Calculations on rock-salt ScS (space group Fm3̄m, no. 225) (uniaxial strain ε = +1.6% along [001]) with DFT (r2SCAN) (remark: doubtful) yield a ρ_ph(300 K) in the ab plane of 37.57 μΩ cm. When unstrained ScS (Fm-3m) is measured, the resistivity is 20 μΩ cm (300 K).
Calculations on Ti₂ZrC₃ (space group I4/mmm, no. 139) with PET-OMAD-S (machine-learned potential) (remark: without LO-TO splitting) yield a highest phonon wavenumber at q = 0 (without LO–TO splitting) of 675 cm-1.
Calculations on rock-salt ZrN (-2.25% biaxial strain parallel to (001), zero out-of-plane strain) with DFT-PBEsol yield a basal-plane ρλ of 6.277 10⁻¹⁶ Ω m², a product of resistivity and electron mean free path along the c direction of 6.547 10⁻¹⁶ Ω m², a strain energy of 28.10 meV per atom and an average of the two in-plane principal stresses (tension taken as positive) of -18.13 GPa.
Calculations on TiNbC₂ (space group R3̄m, no. 166) with DFT-PBEsol yield an electronic density of states near the Fermi level (within about 0.2 eV) of 0.313 states/eV per atom and a mean Fermi velocity ⟨v_F⟩ of 6.219 10⁵ m/s.